Calculated properties

We ran r2SCAN on CaF2-type PtGa2 and found that its V/N is 17 A^3/atom. In experiments on it, the volume is 17.21 Å³/atom (diffraction). We ran r2SCAN+rVV10 on Rh2GeS5 [No. 2] and found that its E_form is -0.4 eV atom⁻¹. We ran r2SCAN on Sc3S4 [No. 65] and found that its calculated density is 3.13 g/cc, its ΔE vs. competing phases is 6 meV atom⁻¹, its cohesive energy is 5.63 eV atom⁻¹ and its N(EF) is 0.26 per eV per atom. When Li2CrNbO4 [No. 194] is calculated with r2SCAN, the modulus of rigidity is 99 GPa and the Young's modulus of elasticity is 245 GPa. We ran r2SCAN+U on the (100) II-Ni4Nb2O9 surface and found that its surface energy γ is 1.2 J m-2. We ran r2SCAN on the (031) surface of Rh2O3 [Immm] and found that its work function is 6.2 eV. We ran r2SCAN on AgRuO3 [No. 148] and found that its E_form is -0.8 eV atom⁻¹. When the (110) TaV2Mo2C3 surface [No. 139] is calculated with PBEsol, the surface energy γ is 2.2 J m-2. We ran r2SCAN+rVV10 on NaCdBi [No. 216] and found that its calculated density is 6.74 g/cc, its cohesive energy is 1.96 eV atom⁻¹ and its N(EF) is 0.011 per eV per atom. When AlAsO4 [P3121] is calculated with diffusion Monte Carlo on cohesion (with LDA's fixed nodes, against r2SCAN), the DMC correction to E_coh is 0.08 eV atom⁻¹. We ran r2SCAN+rVV10 on TiSn3Sb5 [No. 189] and found that its calculated density is 7.12 g/cc, its ΔE vs. competing phases is 201 meV atom⁻¹, its cohesive energy is 3.21 eV atom⁻¹ and its N(EF) is 0.53 per eV per atom. When Mn2Rh2S5 [No. 194] is calculated with r2SCAN+rVV10, the largest atomic magnetic moment is 3.65 μB, the μ0M is 0.00 T, the unsigned degree of spin polarisation at EF is 0.00 % and the ferromagnetic stabilization energy relative to the lowest competing magnetic order is -72 meV per magnetic atom.